Formula, Symmetry, System, Method, Remark, Result, experimental value
AlSb, R-3m, at 4 GPa, DFT-LDA, -, D(E) averaged from about 0.2 eV below to about 0.2 eV above EF 0.500 states/eV per atom; avg. Fermi velocity vF 14.04 10⁵ m/s, -
W₇Mo, "C2/m, #12", -, r2SCAN meta-GGA, -, V/N 15.7 Å³/atom, -
Heusler FeCo₂Ge, "Fm3̄m, #225", -, r2SCAN meta-GGA, -, E_form -0.23 eV per atom, "formation enthalpy -46.39 kJ/mol (powder, 298 K, high-temperature direct synthesis calorimetry)"
RuPdGe, P4/nmm, -, PET-OMat-S (machine-learned potential), -, single-crystal elastic constant C11 189.3 GPa; single-crystal elastic constant C12 128.6 GPa; single-crystal elastic constant C13 150.7 GPa; single-crystal elastic constant C33 255.2 GPa; single-crystal elastic constant C44 -18.18 GPa, -
LaMnO₃ (lanthanum manganese oxide), "Pm3̄m, #221", pressure: 2 GPa, DFT (PBE), -, D(E) averaged from about 0.2 eV below to about 0.2 eV above EF 0.236 states/eV per atom; spin polarisation of the electronic states near the Fermi level -26.44 %; maximum local spin moment 3.299 μ_B, "LaMnO3 (orthorhombic, Pnma) at ambient pressure: ordered moment 3.7 μB (for Mn, 4.2 K)"
hcp rhenium, -, -1.6% strain applied along the [11̄00] axis, PET-OMat-S (machine-learned potential), -, V/N 14.9 Å³/atom, unstrained Re (P63/mmc): volume 14.71 Å³/atom (diffraction)
Co₃Pt₂Cu₃, "P4mm, #99", +5.4% [001]/[110] shear strain, LAK, -, D(E) averaged from about 0.2 eV below to about 0.2 eV above EF 0.494 states/eV per atom; spin polarisation of the electronic states near the Fermi level -57.75 %; maximum local spin moment 2.126 μ_B, -
HfTa3NbC5, I4mm, -, BLYP, doubtful: it includes the strain energy of another functional's geometry, E_form -0.74 eV per atom, -
FePO4, Cmcm, -2% biaxial strain in the (001) plane, DFT (PBE), -, unit-cell parameter a 5.201 Å; b 7.763 Å; c 6.561 Å; calculated density 3.782 g cm⁻³; average nearest-neighbor distance 1.605 Å; min. O–1NN distance 1.532 Å, "FePO4 (Cmcm): a = 5.231, b = 7.774, c = 6.333 Å (neutron powder diffraction, on the paper's own axes); unstrained FePO4 (ε, orthorhombic, CrVO4 type, Cmcm): density 3.86 g/cm³ (298 K, average of several determinations, X-ray crystal structure)"
TaMoP₂Cl₂, "P6̄m2, #187", pressure: 2 GPa, DFT-LDA, -, computed bandgap energy 0.00 eV, -
TaNbN, "Cm, #8", -, LAK, -, D(E) averaged from about 0.2 eV below to about 0.2 eV above EF 0.329 states/eV per atom, -
Pd2Te2SeS, P3m1, P3m1 order with 25% unlike pairs, PBE+D3(BJ), -, calculated density 7.763 g cm⁻³; average nearest-neighbor distance 2.581 Å; unit-cell parameter a 3.871 Å; c 19.09 Å, -